First-principles data

formula  symmetry  case  method  remark  theoretical band-gap energy [eV]  measured
AgCu3O2  P2  on the lattice of InCu3O2  HSE06  -  1.56  -
Mg4CuTl  I422  -  HSE06  -  0.00  -
AlN  F-43m  +1% biaxial strain in the (001) plane  HSE06  -  4.50  unstrained AlN (zinc blende, F-43m): band gap 5.34 eV (indirect)
MgY2Ag  Fm-3m  -  HSE12s  -  0.00  -
zinc aluminum selenide (ZnAl2Se4)  P-42m  -  PBEsol+D3(BJ)  -  1.98  ZnAl2Se4 (I-4): band gap 3.68 eV (single crystal, 10 K, direct, from A exciton series limit, E||c, excitonic reflection spectra)
GaAsSSe3  P1  on the lattice of InAsSSe3  TM  doubtful: the cell isn't fully relaxed  1.18  -
barium tetrafluorostannate (BaSnF4)  Amm2  -  HSE06  -  4.38  -
defect chalcopyrite CdGa2S4  I-4  -  LDA  -  2.13  band gap 3.44 eV
Ga2Al2BP5  R3m  +1.5% biaxial strain in the (10-10) plane  HSE06  -  1.54  -
w-BN  P63mc  -  HSE06  -  6.54  BN (h-BN, P63/mmc): band gap 6.1 eV
cadmium hafnate (CdHfO3)  R-3  +2.4% biaxial strain in the (10-10) plane  r²SCAN+SOC  -  3.31  -
titanium monoxide (TiO)  P-62m  -1.6% biaxial strain in the (10-10) plane  PBEsol+DMFT  -  0.00  -
Rb2SrCd2S4  C2/m  -1% biaxial strain in the (001) plane  TM  -  1.85  -
ordered Mg0.5Zn0.5S0.25Se0.75  P3m1  -2% uniaxial strain along [11-20]  v2-sregTM  -  1.87  -
GaAl2As3  I-4m2  +2.4% biaxial strain in the (110) plane, other dimensions held  r²SCAN  -  1.43  -
BeCd2Te3  P3m1  +2.4% biaxial strain in the (0001) plane  LDA (VWN)  -  0.85  -
ordered AlTeCl0.5I0.5  P1  -  DSH  -  3.17  -
ScInGa2N4  P3m1  -  LDA  -  1.24  -
CuO2F6  P-1  at 1 GPa  HSE06+D3(BJ)  -  2.53  -
TaCo2Cu  P4/mmm  -  PBEsol  -  0.00  -
BaSrMgAs2  Cmc21  at 2 GPa  HSE06  -  1.44  -
ZrNbWN3  P-3m1  -  PBEsol  -  0.00  -
Ba2CaZn3O3S3  R3  -  r²SCAN+D3(BJ)  -  3.01  -
BaSi6N8O  Imm2  at 9 GPa  HSE06  -  5.67  -